## As (Pm-3m)
PBEsol results
volume: 19.5 Å³ per atom
measured: As (R-3m): volume = 21.53 Å³/atom (diffraction)

## 2H-SiC (P63mc)
Tersoff (force field) results
volume: 9.8 Å³ per atom
measured: volume = 10.34 Å³/atom (diffraction)

## trigonal PbGe$_2$Se$_3$ (P$\bar{3}$m1, no. 164)
LDA results
volume: 22.9 Å³ per atom

## orthorhombic Mn$_2$Fe$_2$Ni (Fmm2, no. 42)
PBE results
volume: 11.3 Å³ per atom

## zincblende GaBi (F$\bar{4}$3m, no. 216), at 2 GPa
PBE results
volume: 32.0 Å³ per atom

## MoGe (P213)
MACE-MPA-0 (machine-learned potential) results
volume: 15.7 Å³ per atom

## PtNi3GeSi3 (Pm), +1.5% biaxial strain in the (010) plane
PET-MAD-S 1.6 (machine-learned potential) results
volume: 13.2 Å³ per atom

## cubic MgPt (P2$_1$3, no. 198)
EAM (force field) results
volume: 18.0 Å³ per atom

## orthorhombic SnGe$_2$ (Pnnm, no. 58)
PBE results
volume: 24.2 Å³ per atom

## Y2Sc3N5 (R-3m), -4.5% biaxial strain in the (0001) plane
PET-OMat-S (machine-learned potential) results
volume: 11.9 Å³ per atom

## BiAl3O6 (R3)
PBEsol results
volume: 10.0 Å³ per atom

## B2 FeRh (Pm-3m)
WC results
volume: 13.2 Å³ per atom
measured: volume = 13.41 Å³/atom (diffraction)

## monoclinic HfW$_2$Si$_6$ (C2/m, no. 12)
PET-OMat-S (machine-learned potential) results
volume: 14.5 Å³ per atom

## hexagonal Ti$_3$Co$_3$SiGe$_2$ (P$\bar{6}$2m, no. 189)
PET-OMat-S (machine-learned potential) results
volume: 13.5 Å³ per atom

## LiMg2Zn (Fm-3m)
WC results
volume: 17.8 Å³ per atom

## monoclinic AgS (C2/c, no. 15), -2.4% biaxial strain in the (001) plane
PBEsol results
volume: 18.6 Å³ per atom

## pyrite CoS$_2$
SevenNet-0 (machine-learned potential) results
volume: 13.9 Å³ per atom
measured: volume = 14.16 Å³/atom (295 K, diffraction)

## rhombohedral GeSi$_6$C$_7$ (R3m, no. 160)
PBE results
volume: 10.7 Å³ per atom

## TaWN2 (Cm), -1.6% biaxial strain in the (001) plane
MACE-MPA-0 (machine-learned potential) results
volume: 11.8 Å³ per atom

## CrMnNi2As2 (P-62m), +1% biaxial strain in the (0001) plane
PBEsol results
volume: 12.9 Å³ per atom

## AgCuAl2 (R3m), -2% biaxial strain in the (11-20) plane
EAM (force field) results
volume: 15.4 Å³ per atom

## tetragonal GeSb$_2$Te$_4$ (I$\bar{4}$m2, no. 119)
PBE results
volume: 33.0 Å³ per atom

## rhombohedral KCd$_4$P$_3$ (R$\bar{3}$m, no. 166), -3% biaxial strain in the (0001) plane
PBEsol results
volume: 22.8 Å³ per atom
measured: unstrained KCd4P3 (R-3m): volume = 24.20 Å³/atom (200 K, diffraction)

## rhombohedral ordered ZnS$_{0.6}$Se$_{0.4}$ (R3m, no. 160), -2.4% uniaxial strain along [1-100]
Stillinger-Weber (force field) results
volume: 20.9 Å³ per atom

## monoclinic ordered Mg$_{0.5}$Zn$_{0.5}$GeO$_3$ (Cm, no. 8)
PBE results
volume: 11.5 Å³ per atom

## trigonal Se (P3221)
r²SCAN+D3(BJ) results
volume: 27.0 Å³ per atom
measured: volume = 26.10 Å³/atom (diffraction)

## L12 HfRh$_3$
r²SCAN+rVV10 results
volume: 14.9 Å³ per atom
measured: volume = 14.96 Å³/atom (diffraction)

## trigonal MgB$_2$C$_2$ (P$\bar{3}$m1, no. 164)
revPBE results
volume: 7.6 Å³ per atom

## rhombohedral ordered BeIr$_2$Ga$_{0.5}$Al$_{0.5}$ (R$\bar{3}$m, no. 166), -1.6% biaxial strain in the (0001) plane
PBEsol results
volume: 12.0 Å³ per atom

## hexagonal Co$_2$Si (P6$_3$/mmc, no. 194), at 10 GPa
GFN1-xTB (tight binding) results
volume: 10.5 Å³ per atom
measured: Co2Si (Pnma) at ambient pressure: volume = 10.89 Å³/atom (diffraction)

## orthorhombic BeZnO$_2$ (Pmn2$_1$, no. 31), -2% biaxial strain in the (001) plane
SevenNet-l3i5 (machine-learned potential) results
volume: 9.1 Å³ per atom

## trigonal AlSc$_2$N$_3$ (P$\bar{3}$m1, no. 164)
PBEsol results
volume: 10.2 Å³ per atom